Calculated properties

Co4Ni3Pd (P-6m2); rSCAN (remark: doubtful: it includes the strain energy of another functional's geometry); formation energy from the elements 0.04 eV atom⁻¹
SrRuO3 (I4/mcm), at 3 GPa; LDA; total magnetic moment per atom 0.24 μB/atom; vs expt.: SrRuO3 (orthorhombic distorted perovskite (GdFeO3 type), Pnma) at ambient pressure: saturation moment per atom = 0.28 μB (high-field magnetization)
Sn2WMoSe8 (P3m1); HSE06; calculated Eg 0.00 eV
ZrFeCoIn (F-43m); PET-OMat-S (machine-learned potential); formation energy from the elements -0.16 eV atom⁻¹